Calculated properties

Calculations on VCa<sub>2</sub>LiN<sub>3</sub> (C2/m, no. 12) with HSE yield a calculated energy band gap of 1.82 eV.

With HSE, we obtain for BiLu<sub>4</sub>O<sub>4</sub>Br (Imma, no. 74) a calculated energy band gap of 1.68 eV.

Calculations on Fe<sub>4</sub>ScLu (F-43m, no. 216) with r²SCAN yield a maximum local magnetic moment of 2.49 μ_B, a magnetization of 0.91 T, a magnitude of the spin polarization at the Fermi level of 58 % and an energy change from FM to the most stable non-FM ordering of 115 meV per magnetic atom.

With r²SCANh, we obtain for Cu<sub>2</sub>SiS<sub>3</sub> (Cmc2<sub>1</sub>, no. 36) a magnetic moment of 0.00 Bohr magnetons per atom.

With r²SCAN, we obtain for OsRuNa<sub>2</sub>O<sub>6</sub> (P2<sub>1</sub>/c, no. 14) a maximum local magnetic moment of 1.28 μ_B, a magnetization of 0.00 T, a magnitude of the spin polarization at the Fermi level of 0.0 % and an energy change from FM to the most stable non-FM ordering of -126 meV per magnetic atom.

Calculations on TiNa<sub>2</sub>TeO<sub>6</sub> (P-31c, no. 163) with r²SCAN yield a crystal density of 4.23 g cm⁻³, a formation energy ΔE<sub>cp</sub> relative to the most competing phases of 18 meV atom⁻¹ and a cohesive energy (E<sub>coh</sub>) of 4.73 eV/atom.

Calculations on Mn<sub>2</sub>BiLaO<sub>6</sub> (R3, no. 146) with GGA-PBE yield a volume of 12.3 Å3/atom.

With r²SCAN, we obtain for MAB phase manganese aluminium boride a bulk modulus K of 137 GPa.

With r²SCAN, we obtain for KHgP (P-6m2) a crystal density of 5.35 g cm⁻³, a formation energy ΔE<sub>cp</sub> relative to the most competing phases of 51 meV atom⁻¹, a cohesive energy (E<sub>coh</sub>) of 1.95 eV/atom and a total density of states (TDOS) at E<sub>F</sub> of 0.02 per eV per atom.

Calculations on Ni<sub>5</sub>Co<sub>12</sub>Y<sub>2</sub> (C2/m, no. 12) (double counting: fixed, kelvin: 600) with PBEsol+DMFT at 600 K with a fixed double counting, paramagnetic yield a charge gap of the paramagnetic DMFT solution of 0.0 eV, a DMFT quasiparticle mass enhancement m*/m<sub>b</sub> of 2.2, a Sommerfeld constant per formula unit calculated within DMFT of 287.7 mJ/(mol K²), a largest PM-state long-lived site magnetic moment along one axis calculated with DMFT of 1.0 μ_B and a highest DMFT-calculated instantaneous local moment along the quantization axis of 1.67 μ_B.

With GGA-PBE, we obtain for InK<sub>2</sub>IO<sub>6</sub> (R3, no. 146) a heat of formation of -1.13 eV/atom.

Calculations on KSCN (potassium sulfocyanate) (Cm, no. 8) with r²SCAN yield a calculated lowest direct bandgap of 5.03 eV.

Calculations on InYCs<sub>2</sub>F<sub>6</sub> (Fm-3m, no. 225) with HSE yield a calculated lowest direct bandgap of 5.03 eV.

Calculations on lucabindiite (KAs<sub>4</sub>O<sub>6</sub>Cl) with GGA-PBE yield a volume of 18.9 Å3/atom. Experiment gives it a volume of 17.68 Å³/atom (diffraction).

With r²SCAN+rVV10, we obtain for TcNdB<sub>2</sub>O<sub>8</sub> (P2<sub>1</sub>/c, no. 14) (nonmagnetic calculation) a volume of 13.8 Å3/atom.

Calculations on Fe<sub>2</sub>CuNaSe<sub>4</sub> (Cm, no. 8) with r²SCAN yield a crystal density of 4.34 g cm⁻³ and a cohesive energy (E<sub>coh</sub>) of 3.62 eV/atom.

With r²SCAN+rVV10, we obtain for MnSb<sub>2</sub> (manganese diantimonide) (P4<sub>3</sub>2<sub>1</sub>2, no. 96) a calculated lowest direct bandgap of 0.17 eV.

With r²SCAN, we obtain for Li2Be9H20 (I-4) a heat of formation of -0.13 eV/atom.

Calculations on CoBiF<sub>6</sub> (P-1, no. 2) with r²SCAN+U yield a volume of 14.7 Å3/atom.

With HSE, we obtain for LaCa<sub>4</sub>SbTe<sub>4</sub> (I4/m, no. 87) a calculated lowest direct bandgap of 1.38 eV.

Calculations on Ti2Te3I (P-3m1) with r²SCAN+rVV10 yield a magnetic moment of 0.17 Bohr magnetons per atom.

Calculations on Fe<sub>2</sub>YN<sub>2</sub> (P-3m1, no. 164) (double counting: fixed, kelvin: 600) with PBEsol+DMFT at 600 K with a fixed double counting, paramagnetic yield a charge gap of the paramagnetic DMFT solution of 0.0 eV, a largest PM-state long-lived site magnetic moment along one axis calculated with DMFT of 2.7 μ_B and a highest DMFT-calculated instantaneous local moment along the quantization axis of 2.90 μ_B.

Calculations on Mo<sub>2</sub>Ce<sub>3</sub>N<sub>6</sub> (I4/mmm, no. 139) with r²SCAN yield a crystal density of 7.62 g cm⁻³, a formation energy ΔE<sub>cp</sub> relative to the most competing phases of 42 meV atom⁻¹, a cohesive energy (E<sub>coh</sub>) of 5.99 eV/atom and a total density of states (TDOS) at E<sub>F</sub> of 0.61 per eV per atom.

Calculations on V<sub>3</sub>Cr<sub>5</sub>O<sub>16</sub> (P1, no. 1) with r²SCAN+U yield a crystal density of 4.74 g cm⁻³ and a total density of states (TDOS) at E<sub>F</sub> of 0.16 per eV per atom.

Calculations on FeNa<sub>2</sub>Se<sub>2</sub> (Ibam, no. 72) (transition: Néel) with r²SCAN linear response yield a linear-response Curie–Weiss temperature Θ<sub>CW</sub> of 586 K.

With r²SCAN, we obtain for ordered SrHf<sub>0.5</sub>Zr<sub>0.5</sub>O<sub>3</sub> (Fm-3m, no. 225) a magnetic moment of 0.00 Bohr magnetons per atom.

Calculations on Pb<sub>3</sub>Ag<sub>2</sub>Se<sub>4</sub> (R-3m, no. 166) with r²SCAN+rVV10 yield a calculated energy band gap of 0.65 eV.

With HSE, we obtain for TlCuSe (P4/nmm) a calculated energy band gap of 0.39 eV. Experimentally, TlCuSe (P4/nmm) has a band gap of 0.56 eV (polycrystal, doped, Arrhenius fit of Hall carrier density).

With r²SCAN, we obtain for NiSr<sub>2</sub>H<sub>4</sub> (P2<sub>1</sub>3, no. 198) a volume of 15.4 Å3/atom.

Calculations on UB<sub>6</sub> (Pm-3m, no. 221) with GGA-PBE yield a crystal density of 7.48 g cm⁻³, a formation energy ΔE<sub>cp</sub> relative to the most competing phases of 109 meV atom⁻¹, a cohesive energy (E<sub>coh</sub>) of 6.54 eV/atom and a total density of states (TDOS) at E<sub>F</sub> of 0.38 per eV per atom.

With r²SCAN+rVV10, we obtain for NbCs<sub>2</sub>Br<sub>6</sub> (I4/mmm, no. 139) a magnetic moment of 0.00 Bohr magnetons per atom.

With r²SCAN, we obtain for NiK<sub>3</sub>S<sub>3</sub> (C2/m, no. 12) a magnetic moment of 0.00 Bohr magnetons per atom.